compound  space group  system  functional  remark  result  experimental value
BaPt4In6  I-42m  (100) surface, 10.6 Å film  r²SCAN  -  mean nearest-neighbour (NN) spacing 2.730 angstrom; slab thickness between the outermost nuclei 9.830 angstrom; minimum atomic pair distance r_min 2.607 angstrom  -
CrCo5  Cm  -  MACE-MPA-0 (machine-learned potential)  -  ΔHf 0.05 eV/atom  -
φ-AgIn₂  #140  Ga dopant on an Ag site, 1 out of 8  MACE-MPA-0 (machine-learned potential)  -  substitution energy E_sub 0.19 eV  -
ordered InP₀.₅Sb₀.₅  #122  (110) face, t_film = 8.8 Å  GGA-PBEsol  -  surface energy 0.53 J m-2  -
B₃N₂P  #21  -  HSE  -  calculated widest gap in the density of states around EF 2.424 eV; calculated gap between the highest occupied and lowest unoccupied levels 2.424 eV  -
TiAl₂  #10  -  r²SCAN  -  electronic DOS in a window of about ±0.4 eV centered on the Fermi energy 0.435 states/eV per atom  -
ZrTiGe₂Te₂  #99  neutral antisite Zr on the Ti sublattice, 24 atoms per supercell, pure elements as reference  SevenNet-0+D3(BJ) (machine-learned potential)  -  defect formation enthalpy ΔHf -0.43 eV  -
Mg2CdHgSe4  Cm  (010) surface, 4.3 Å film  r²SCAN  -  ionisation energy 6.23 eV  -
YRu₂GeC  #63  neutral C self-interstitial, 30 atoms per supercell, pure elements as reference  r2SCAN+D3(BJ)+SOC  doubtful: it includes the strain energy of another functional's geometry  defect formation enthalpy ΔHf 1.54 eV  -
La₂Rh₄AgSb₃  #115  neutral missing La atom, 30 atoms per supercell, pure elements as reference  PET-OMAD-S (machine-learned potential)  doubtful: it relaxed to a cell whose proportions differ from the given one's by over 8%  defect formation enthalpy ΔHf 4.00 eV  -
BeH₂  #122  -  HSE  -  calculated energy gap 5.85 eV  -
Ti4FeRh  P4/mmm  (101) surface, 11.4 Å film  HSE  doubtful: it includes the strain energy of another functional's geometry  surface energy 2.65 J m-2  -
Heusler NbCo₂Al  #225  Bi dopant on a Co site, 1 out of 16  vdW-DF2  doubtful: it includes the strain energy of another functional's geometry  substitution energy E_sub 5.25 eV  -
SrPdGa₂Si  #5  -  HSE  -  V/N 19.5 A^3/atom  -
monoclinic InVO₄  #12  Hg dopant on an In site (site 1 of 2), 1 out of 4  DSH  -  calculated widest gap in the density of states around EF 3.421 eV; total magnetic moment per cell 1 Bohr magnetons; largest local spin magnetic moment μ_spin 0.455 Bohr magnetons  -
WPt6In  P4/mmm  neutral Pt-on-W antisite, 32-atom cell, from the pure elements  HSE  doubtful: it includes the strain energy of another functional's geometry  defect formation enthalpy ΔHf -0.06 eV  -
Sr₈Cu₇Pd  #38  closely spaced dopants  BEEF-vdW  -  electronic DOS in a window of about ±0.4 eV centered on the Fermi energy 0.597 states/eV per atom  -
trigonal LiNbO₃  -  -  r²SCAN  -  V/N 10.6 A^3/atom  volume = 10.55 Å³/atom (diffraction)
PdNb₂S₆  #12  -  HSEsol  -  electronic DOS in a window of about ±0.4 eV centered on the Fermi energy 0.081 states/eV per atom  -
Sr2GeN2  Cmce  (110) surface, 7.3 Å film  PET-OMAD-S (machine-learned potential)  -  surface energy 0.79 J m-2  -
Ra₂AsI  #166  (11-20) face, t_film = 9.8 Å  HISS  -  ionisation energy 3.39 eV  -
Hf2Zr2SSe7  P3m1  -  r2SCAN+D3(BJ)  -  cell length a 3.755 angstrom; cell parameter along the c axis 24.59 angstrom  -
Rb₂VF₂Cl₄  #12  (110) face, t_film = 16.8 Å  CHGNet 0.3.0+D3(BJ) (machine-learned potential)  -  surface energy 0.15 J m-2  -
Cu2Ge3O8  C2/m  (100) surface, 9.6 Å film  r2SCAN+D3(BJ)-ATM  not the ground state  ionisation energy 6.26 eV  -
TiNb₂CN₂  #139  (110) face, t_film = 8.7 Å  HISS  doubtful: it includes the strain energy of another functional's geometry  surface energy 1.69 J m-2  -
BaPb₂SrO₄  #65  -  GGA-PBEsol  -  V/N 17.9 A^3/atom  -
Na₃VBr₆  #5  neutral missing Na atom (site 2 of 3), 30-atom supercell  r²SCAN  -  calculated gap between the highest occupied and lowest unoccupied levels 0.000 eV  -
GeTe  -  2D sheet  WC  -  ionisation energy 4.49 eV  -
TiNb2Mo3  Amm2  (010) surface, 6.8 Å film  HISS+SOC  -  work function Φ 4.79 eV  -
Mo₂Al  #164  (10-11) face, t_film = 6.6 Å  GGA-PBEsol  -  surface energy 2.63 J m-2  -
Nb5CoRu5Pt  Imm2  -  SevenNet-0 (machine-learned potential)  doubtful: it relaxed to a cell whose proportions differ from the given one's by over 8%  bulk modulus B0 190 GPa  -
IrCuAl₂  #67  (110) face, t_film = 8.6 Å  r²SCAN  -  work function Φ 4.79 eV  -